{"formula": "Mg2ZnO3", "sg": "P-3m1", "xc": "PBEsol", "static k value": 9.4}
{"formula": "AlGaP₂", "sg": "P4̄m2, #115", "case": "under uniaxial strain of +0.75% in the [001] direction", "xc": "PBEsol", "static k value": 11.6}
{"formula": "Sn₂ZnMgO₆", "sg": "R3, #146", "case": "at p = 8 GPa", "xc": "PBEsol", "static k value": 11.3}
{"formula": "Sn₂ZrBa₃O₉", "sg": "P4/mmm, #123", "xc": "PBEsol", "static k value": 30.4}
{"formula": "Zn₄SeTe₃", "sg": "P3m1, #156", "xc": "PBE", "remark": "doubtful", "static k value": 11.9}
{"formula": "ZrHfO₄", "sg": "P4̄m2, #115", "case": "under uniaxial strain of -1.6% in the [110] direction", "observed": "Hf0.5Zr0.5O2 (alloy, mixed orthorhombic/tetragonal): static permittivity = 61 (298 K, 10 nm ALD film, oxygen-deficient (0.1 s ozone dose), 1 kHz, zero bias, small-signal capacitance)", "xc": "PBEsol", "static k value": 47.5}
{"formula": "HfSiO₄", "sg": "P2, #3", "observed": "HfSiO4 (I41/amd): static permittivity = 9.71 (powder, LCR meter at 1 MHz)", "xc": "PBEsol", "static k value": 6.1}
{"formula": "Na₆S₅O", "sg": "P31m, #157", "xc": "r2SCAN", "static k value": 8.0}
{"formula": "Sr₂NBr", "sg": "R3̄m, #166", "xc": "PBE", "static k value": 15.8}
{"formula": "greenockite (CdS)", "observed": "static permittivity = 9.5 (298 K)", "xc": "PBEsol", "remark": "doubtful", "static k value": 9.6}
{"formula": "Li2WO4", "sg": "Fd-3m", "case": "-2.4% biaxial strain in the (001) plane", "observed": "unstrained Li2WO4 (R-3): static permittivity = 5.5 (ceramic, microwave frequency, sintered at 640 C)", "xc": "PBEsol", "static k value": 10.7}
{"formula": "PbFCl-type SrFCl", "case": "under uniaxial strain of +3% in the [100] direction", "observed": "unstrained SrFCl (P4/nmm): static permittivity = 7 (along c)", "xc": "PBEsol", "static k value": 9.2}